Calculated properties

Compound; Space group; measured; Functional; Remark; Theoretical energy band gap [eV]
GaSnSr; P3m1, #156; -; LDA; -; 0.00
F2InNbO2; Pca21, #29; -; HSE06; -; 3.11
AlMoO3; Cm, #8; -; HSE06; -; 2.87
Pb7Sb2F20; P-1; -; HSE06; -; 5.60
Br6Cs2HgMg; Fm-3m, #225; -; HSE06; -; 1.79
ScSiTe; P-3m1, #164; -; r²SCAN+D4; -; 0.00
O4PrV; P21/c, #14; O4PrV (I41/amd): band gap 3.06 eV (optical absorption); r²SCAN+U; 4f levels left out; 3.92
Fe3NiPbSb12; R-3, #148; -; r2SCAN; -; 0.00
AgCdLiSe4Sn; I-4, #82; -; HSE06; -; 1.67
CoH6K2Li; P-3m1, #164; -; HSE06; -; 4.56
alpha-PbO2-type F2Mn; -; F2Mn (rutile, P42/mnm): band gap 9.0 eV; HSE06; -; 4.86
AlGa2LaOP4Zn; P3m1, #156; -; HSE06; -; 1.79
O11Ru2Ti3; P-1, #2; -; r2SCAN; -; 0.30
Pb2GeTeSe2; P3m1; -; HSE06; -; 0.89
MgTe2Zn; R3m, #160; -; HSE06; -; 2.34
orthorhombic GeMgN2; Pna21, #33; GeMgN2 (Pna21): band gap 4.28 eV (film, optical transmittance); HSE06; -; 4.14
Ag3As12Ge3KSi3Sn4; P1, #1; -; HSE06; -; 0.45
Al4B12TiV; P6/mmm, #191; -; r2SCAN; -; 0.00
Sb2Se4SrTe6; C2221, #20; -; HSEsol; -; 1.03
Ba2O16Te7; C2, #5; -; HSE06; -; 3.97
Pb2BiSn2PTe4; Cm; -; HSE06; without spin-orbit coupling; 0.45
CrLiO6Se2; P3, #143; -; r²SCAN+U; -; 3.12
monoclinic BaBiO3; C2/m; -; HSE06; -; 0.68
Sn3AsTe2; P-3m1; -; r²SCAN+rVV10; -; 0.00